Calculated properties

Compound, Space group, Case, Method, Remark, Volume [Å³/atom], lab value
W2S3Se, P3m1, -, PBE+D3(BJ), -, 18.0, -
BaPd2As2, P4/mmm, -, PET-OMat-S (machine-learned potential), doubtful: it relaxed to a cell whose proportions differ from the given one's by over 8%, 22.8, -
Sc2InAl2N5, Immm, -, SevenNet-l3i5 (machine-learned potential), -, 10.8, -
monoclinic HfSi2N4, "Pm, No. 6", under uniaxial strain of -2% in the [010] direction, GFN1-xTB (tight binding), -, 12.5, -
tetragonal ordered PbTe0.5S0.5, "P4/mmm, No. 123", -, TPSS, -, 31.1, -
trigonal SrCdSnH2, "P3m1, No. 156", -, vdW-DF-cx, -, 18.6, -
trigonal VCrMo2N4, "P-3m1, No. 164", -, SevenNet-0 (machine-learned potential), -, 9.4, -
ScVNb2O8, C222, -, r2SCAN meta-GGA, -, 12.7, -
rhombohedral ScBiFe2O6, "R3, No. 146", -, r²SCAN+rVV10, not the ground state, 11.7, -
orthorhombic Fe4Co3Ni, "Cmmm, No. 65", -, DFT (PBEsol), -, 11.0, -
Mo6PtAl, P-4m2, -1.5% uniaxial strain along [100], EAM (force field), -, 16.1, -
Li2TaNbO6, R-3, -1.2% uniaxial strain along [0001], DFT (PBEsol), -, 10.5, -
trigonal ordered W0.5Mo0.5S1.5Se0.5, "P3m1, No. 156", +1.6% equibiaxial strain in (0001), GFN1-xTB (tight binding), doubtful: it relaxed to a cell whose proportions differ from the given one's by over 8%, 18.2, -
cubic Li2VNbO6, "Fm-3m, No. 225", -, DFT (PBEsol), -, 11.0, -
monoclinic TaNbS5, "Cm, No. 8", -, DFT (PBEsol), -, 24.7, -
tetragonal Ge2CO2, "I-4m2, No. 119", -0.8% equibiaxial strain in (001), PBE+D3(BJ), -, 12.1, -
ZnO, P4/mmm, -2% biaxial strain in the (001) plane, LDA+U, -, 12.9, unstrained ZnO (P63mc): volume 11.80 Å³/atom (diffraction)
rhombohedral RbYS2, "R-3m, No. 166", -2% equibiaxial strain in (11-20), PET-OMAD-S (machine-learned potential), -, 25.7, "unstrained RbYS2 (R-3m): volume 26.95 Å³/atom (302 K, diffraction)"
half-Heusler LiMgP, -, under uniaxial strain of +0.5% in the [110] direction, DFT-LDA, -, 17.3, -
trigonal Sr3Hf2SnO9, "P-3m1, No. 164", -1.6% equibiaxial strain in (0001), PET-OMAD-S (machine-learned potential), -, 13.4, -
monoclinic Hf2TiN3, "C2/m, No. 12", -, DFT (PBEsol), -, 10.7, -
monoclinic WMo5N6, "C2/m, No. 12", under uniaxial strain of -2% in the [010] direction, DFT (PBEsol), -, 9.7, -
orthorhombic Cu6SnPb, "Pmm2, No. 25", -, optB88-vdW, -, 16.3, -
rhombohedral ZnHfO3, "R3c, No. 161", -, DFT (PBEsol), -, 11.4, -